Crystal, Symmetry, Case, Functional, Remark, Result, experiment
cubic PbKCl3, -, -, PET-OMAD-S (machine-learned potential), without LO-TO splitting, highest Γ-point phonon frequency 145 cm^-1, -
GeSi2N4, Pm, -1.5% biaxial strain in the (010) plane, PBE, -, theoretical energy band gap 3.62 eV, -
PbO, -, sheet, HSE06, -, valence band maximum below the vacuum level 5.38 eV, -
CoPt3Ni4Si8, Pm, -, PET-OMat-S (machine-learned potential), -, compression modulus 171 GPa, -
rock-salt VC, Fm-3m, at 20 GPa, optB88-vdW, -, volume 8.5 Å3/atom, VC (Fm-3m) at ambient pressure: volume 9.14 Å³/atom (diffraction)
NiAg6Co5, P3m1, -, PBE, -, magnetic moment per atom 0.76 μB per atom, -
TaS2, -, two-dimensional structure, WC, without LO-TO splitting, highest Γ-point phonon frequency 370 cm^-1, -
In4Al2N5P, P3m1, -, LDA, -, formation energy from the elements -0.43 eV atom⁻¹, -